First-principles data

[rSCAN] CTe2 [Pbcn]: theoretical bandgap = 0.97 eV
[DFT (PBEsol)] WCo4Rh4 [Cm, monoclinic], (100)-plane biaxial strain: +2%, cell clamped out of plane: near-Fermi-level density of states (DOS, window half-width ≈ 0.2 eV) = 1.342 states/eV per atom, spin polarization near EF = -36.44 %, max. atomic spin moment ms = 1.518 μB, average in-plane stress (σxx + σyy)/2 (tensile > 0) = 10.83 GPa
[PET-OMat-S (machine-learned potential)] weberite-type La3NbO7 [Pnma, orthorhombic], (100) biaxial strain, ε = +1.2%: atomic volume = 15.7 Å3/atom; vs experimental value: unstrained La3NbO7 (Pnma): volume 14.94 Å³/atom (diffraction)
[rev-vdW-DF2] LiCoCl3 [Cmc21, orthorhombic], ferromagnetic order: max. atomic spin moment ms = 2.418 μB
[PBEsol+DMFT] MoPtGa [Cmmm], -1% uniaxial strain along [100]: largest paramagnetic-state d-shell local moment at long times = 0.144 μB, maximum instantaneous local moment of a d shell = 1.776 μB, quasiparticle mass renormalization = 1.110
[SOGGA11-X] Pd4Te3SeBr8 [Cm]: theoretical smallest direct gap = 2.638 eV
[OFR2] Zr3Pd4Si4 [Immm] (remark: doubtful: it includes the strain energy of another functional's geometry): heat of formation = -0.91 eV atom⁻¹
[HSE06 hybrid DFT] ordered Sc0.5Ga0.5Y3N4 [P3m1, trigonal], constrained to the ScIn6GaN8 lattice: E_onset (α = 10 μm⁻¹) = 4.311 eV, reflectance (589 nm) = 18.20 %, refractive index at 589 nm = 2.488, 589 nm extinction coefficient = 0.000, refractive index at 193 nm = 2.797, 193 nm extinction coefficient = 1.421